DFT results

## orthorhombic I
GLLB-SC results
computed smallest direct gap: 1.965 eV
experimental value: band gap 1.3 eV

## 1T-ZrTe2 (P-3m1), +1% uniaxial strain along [11-20]
r2SCAN+D3(BJ) results
mean transverse strain: -0.234 %

## orthorhombic TaTiMn4B2 (Amm2), +1.6% uniaxial strain along [100]
GGA-PBEsol results
longest distance from B to its first shell of neighbours: 2.501 Å
mean transverse strain: -0.389 %

## orthorhombic SrFe2O4 (Imma)
rigid-ion Morse (force field) results
remark: doubtful: it relaxed to a cell whose proportions differ from the given one's by over 8%; without LO-TO splitting
highest zone-center phonon: 760 cm-1

## hexagonal TiNiGe (P-62m), +1.6% biaxial strain in the (10-10) plane
r²SCAN results
lattice constant c: 3.757 Å
density: 7.104 g/cm³
mean distance to the nearest neighbour: 2.462 Å
shortest distance from Ni to its first shell of neighbours: 2.363 Å
longest distance from Ni to its first shell of neighbours: 3.018 Å
strain normal to the (10-10) plane: -1.413 %
experimental value: unstrained TiNiGe (NiTiSi type, Pnma): density 7.11 g/cm³ (293 K, X-ray density, X-ray diffraction)

## triclinic MnC18N5H16O4 (P-1), +3% uniaxial strain along [001]
r2SCAN+SOC results
computed band gap: 1.3 eV

## orthorhombic ZrRhPdCu (Pmmm)
OFR2 results
formation energy: -0.6 eV/atom

## monoclinic Ge6SnSi3C6 (Pm), -1% biaxial strain in the (001) plane
GGA-PBEsol results
remark: doubtful: the gap is so narrow that the bands may be inverted
hole mass (harmonic mean over directions): 0.478 m_e

## orthorhombic S (C2221)
rev-vdW-DF2 results
density: 2.208 g/cm³
mean distance to the nearest neighbour: 1.970 Å
lattice constant a: 5.155 Å
lattice constant b: 8.182 Å
lattice constant c: 4.574 Å
mean distance from the S site to its 2 nearest neighbours: 2.110 Å
experimental value: S (rhombic α, Fddd): density 2.07 g/cm³ (293 K)

## orthorhombic InNi4 (Immm), spins ferromagnetic
r²SCAN results
density of states within about 0.4 eV of the Fermi level: 0.899 states/eV per atom
spin polarisation near the Fermi level: -53.54 %
largest spin moment on one atom: 0.690 μB

## kotulskite (PdTe) (P63/mmc), +1.5% shear strain between [1-100] and [0001]
SevenNet-0 (machine-learned potential) results
remark: without LO-TO splitting
highest zone-center phonon: 102 cm-1

## Ga6AlInAs7Sb (Cm), -1% uniaxial strain along [001]
GGA-PBEsol results
volume: 24 Å³/atom

## trigonal YSc4InN6 (P3m1)
evGW0@r2SCAN results
computed band gap: 1.4 eV

## trigonal Nb2SSeTe2 (P3m1), P3m1 order with 0% unlike pairs
rVV10 results
volume: 25 Å³/atom

## BaAl2TiO6 (R3), R3 order with 33% unlike pairs
rigid-ion Morse (force field) results
energy relative to the R-3 order with 67% unlike pairs: 121.5 meV/atom

## triclinic C8H6O4 (P-1)
r2SCAN+rVV10 results
computed smallest direct gap: 2.888 eV

## tetragonal CSe2 (P42/mnm), at 3 GPa
r2SCAN+D3(BJ) results
volume: 24 Å³/atom

## trigonal Pb2CdCl6 (P-31m)
r2SCAN+rVV10 results
volume: 29 Å³/atom

## monoclinic K4CdZnSn2 (Cm)
r²SCAN results
formation energy: -0.3 eV/atom

## stannite-type Cu2MnGeSe4
GGA-PBEsol results
magnetic moment: 0.6 μB/atom

## rhombohedral TaV2MoO6 (R3), +0.8% biaxial strain in the (0001) plane
DFT-LDA results
remark: doubtful
density of states within about 0.2 eV of the Fermi level: 0.593 states/eV per atom
spin polarisation near the Fermi level: 73.41 %

## hexagonal CaLa2Ag6 (P6/mmm), -1.6% uniaxial strain along [11-20]
HSE results
computed band gap: 0.0 eV

## monoclinic C4H10N4O2 (P21/c)
DFT-LDA results
remark: doubtful: it includes the strain energy of another functional's geometry
formation energy: -0.5 eV/atom

## triclinic C16H22Br6F2N2Sn (P-1)
rVV10 results
computed smallest direct gap: 1.758 eV
experimental value: optical gap 2.58 eV

## tetragonal In4SbSe3 (I4/mmm)
LDA (VWN) results
density of states within about 0.2 eV of the Fermi level: 0.376 states/eV per atom

## hexagonal LuSeH (P-6m2)
r²SCAN results
onset of strong absorption (10 per μm): 3.389 eV
reflectance at 589 nm: 27.12 %
refractive index at 589 nm: 3.173
extinction coefficient at 589 nm: 0.004
refractive index at 193 nm: 2.174
extinction coefficient at 193 nm: 2.406

## Sr2BiSbO6 (R-3), on the lattice of Ca2BiSbO6
HSE06+BSE results
median energy of the optical transitions: 7.156 eV

## Sc6CoNi (Fmmm)
GGA-PBEsol results
density of states within about 0.4 eV of the Fermi level: 1.382 states/eV per atom

## orthorhombic Ga2TaSbO8 (Cmmm), at 9 GPa
HSE results
lattice constant a: 6.344 Å
lattice constant b: 6.497 Å
lattice constant c: 6.073 Å
density: 7.564 g/cm³
mean distance to the nearest neighbour: 1.950 Å
shortest distance from Ga to its first shell of neighbours: 1.955 Å

## monoclinic AsS (C2/c), at 4.5 GPa
HSE06+D3(BJ) results
remark: doubtful
electron effective mass: 0.48 m_e

## tetragonal Ta2Ge (I4/mmm)
PET-OMat-S (machine-learned potential) results
shear modulus (Hill average): 88.22 GPa
Young's modulus (Hill average): 228.0 GPa
elastic constant C11: 272.9 GPa
elastic constant C12: 159.7 GPa
elastic constant C13: 105.7 GPa
elastic constant C33: 357.7 GPa

## monoclinic C16H6Cl2N4 (P21/c), at 1.5 GPa
rev-vdW-DF2 results
computed band gap: 1.4 eV